DFT results

[DFT (LDA)] Fe2B (space group I4/mcm), (101) facet, 6.4 Å thick film: DOS within ~0.2 eV of E_F = 0.790 states/eV per atom, spin polarisation of the electronic states near the Fermi level = -34.50 %, largest atomic spin magnetic moment = 2.671 μ_B
[DFT (r2SCAN)] CuScSi (space group P-62m), (10-10) facet, 5.5 Å thick film: work function = 3.3 eV
[mBJ] NbTaLi2O6 (space group R3), point defect Vac_Ta^{0}, periodic cell with 40 atoms: total spin magnetic moment of the cell = 5 μ_B, largest atomic spin magnetic moment = 0.920 μ_B
[DFT (PBE)] Bi3Sb (space group Fm-3m) (remark: doubtful: it includes the strain energy of another functional's geometry): ΔE_mix vs. Im-3m Sb and Im-3m Bi = 3.712 meV per atom
[DFT (PBEsol)] Al2NiCo, (110) film, around 10 angstroms thick, outermost aluminum swapped out for copper: work function = 4.7 eV
[SevenNet-l3i5 (machine-learned potential)] GaAl3TeSeS2 (space group P1): polycrystalline shear modulus in the Voigt-Reuss-Hill approximation = 14.71 GPa, E_VRH = 38.32 GPa, maximum phonon frequency at Γ (simulation cell) = 414.5 1/cm, excess enthalpy over a mechanical mixture of Pm Al4TeSeS2 and Pm Ga4TeSeS2 = -8.864 meV per atom, ν_H = 0.303, longitudinal wave velocity of the polycrystalline aggregate = 3.990 km/s
[optB86b-vdW] 2H-TaS2 (space group P63/mmc), sheet, 3 layers: DOS within ~0.2 eV of E_F = 0.744 states/eV per atom
[DFT (PBEsol)] Zn5MgS3Se3 (space group P3m1), point defect Al_Zn (site 1 of 5), 1-in-15 replacement: substitution energy E_sub = 1.0 eV
[PET-OMAD-S (machine-learned potential)] ordered Mo0.5W0.5O3 (space group P4mm): maximum phonon frequency at Γ (simulation cell) = 996.9 1/cm
[DFT (PBEsol)] CrPbO4 (space group Cmmm), (010) facet, 6.7 Å thick film: work function = 5.9 eV
[rev-vdW-DF2] SnCdIBr3 (space group Cm): excess enthalpy over a mechanical mixture of C2/m CdSnBr4 and C2/m CdSnI4 = 3.054 meV per atom, hole conductivity effective mass (directional harmonic mean) = 1.115 mₑ
[SevenNet-0 (machine-learned potential)] Zn3Mg2S3Se2 (space group R3m), (11-20) facet, 3.9 Å thick film: γ_surf = 0.3 J/m^2
[DFT (PBE)] Ti5WC6 (space group P-1), point defect B_C (next to 4 Ti and 2 W), 1-in-18 replacement (remark: doubtful: it includes the strain energy of another functional's geometry): substitution energy E_sub = 0.4 eV
[RPBE] CuCo (space group P-3m1): DOS within ~0.2 eV of E_F = 0.513 states/eV per atom, average electron speed at the Fermi level = 5.037 10⁵ m/s, spin polarisation of the electronic states near the Fermi level = -40.07 %, largest atomic spin magnetic moment = 1.644 μ_B
[DFT (PBE)] Cu2In2STe2Se (space group P1): volume = 27 Å^3/atom
[DFT (r2SCAN)] ZnCd2Te3 (space group Imm2), (100) facet, 8.9 Å thick film: valence band maximum below the vacuum level = 5.5 eV
[DFT (PBEsol)] NiTiCl6 (space group R3), sheet, 1 layer: valence band maximum below the vacuum level = 6.9 eV
[AM05] TiZrPb2O6 (space group Pmm2), point defect Vac_O^{0} (next to 2 Zr), periodic cell with 30 atoms: calculated maximum bandgap in the neighbourhood of the Fermi energy = 1.265 eV, calculated HOMO-LUMO gap = 0.845 eV
[LDA (VWN)] GaTh2 (space group I4/mcm), (100) facet, 11.2 Å thick film (remark: doubtful: it includes the strain energy of another functional's geometry): γ_surf = 1.7 J/m^2
[HSE06@PBE] Al2RbKGe2O8 (space group P3): calculated bandgap energy = 5.5 eV
[DFT (PBEsol)] TaSnSeS3, sheet: DOS within ~0.4 eV of E_F = 0.327 states/eV per atom, mixing energy relative to isostructural TaSnS4 and TaSnSe4 sheets = -3.350 meV per atom
[r²SCAN+SOC] ordered TaAs0.5P0.5, (11-20) film, around 10 angstroms thick, outermost arsenic swapped out for bismuth: work function = 4.1 eV
[DFT (PBE)] AlInO3 (space group R-3c): formation enthalpy = -2.1 eV per atom
[DFT (r2SCAN)] SnSb2S2Te2 (space group R-3m), point defect Vac_Te^{0}, periodic cell with 28 atoms: avg. 1NN radial relaxation around the defect (+ outward, − inward) = -0.101 Å, maximum host-atom displacement = 0.708 Å
[DFT (PBE)] wurtzite CdTe (space group P63mc): formation enthalpy = -0.5 eV per atom; vs measured: CdTe (F-43m): formation enthalpy = -101 kJ/mol (at 298 K, by metal solution calorimetry)
[MACE-MPA-0 (machine-learned potential)] AlCuAg (space group Imm2): formation enthalpy = -0.1 eV per atom
[r²SCAN+D3(BJ)-ATM] HgSr (space group Pm-3m): DOS within ~0.4 eV of E_F = 0.639 states/eV per atom
[DFT (PBEsol)] Mo2W (space group Fmmm): DOS within ~0.2 eV of E_F = 0.569 states/eV per atom, average electron speed at the Fermi level = 7.399 10⁵ m/s
[DFT (PBEsol)] Ni (space group Fm-3m), (001) facet, 10.4 Å thick film: work function = 5.1 eV; vs measured: work function = 5.22 eV ((001) face)
[DFT (PBEsol)] MoSi2C3 (space group P3m1), point defect Si_C^{0} (next to 3 Mo and 1 Si), 24-atom simulation cell, with respect to the elemental phases (remark: doubtful: it includes the strain energy of another functional's geometry): formation energy = 1.5 eV
[DFT (PBE)] MnTi3O8 (space group P63mc), point defect Ta_Ti, 1-in-6 replacement: a-axis length = 5.992 Å, lattice parameter c = 9.069 Å, average nearest-neighbor distance at the 6-coordinate dopant site = 2.006 Å, volumetric strain based on volume per atom = 4.377 %
[revPBE+D3(BJ)] NaKSe (space group F-43m), point defect Sb_Se, 1-in-8 replacement: total spin magnetic moment of the cell = 1 μ_B, largest atomic spin magnetic moment = 0.275 μ_B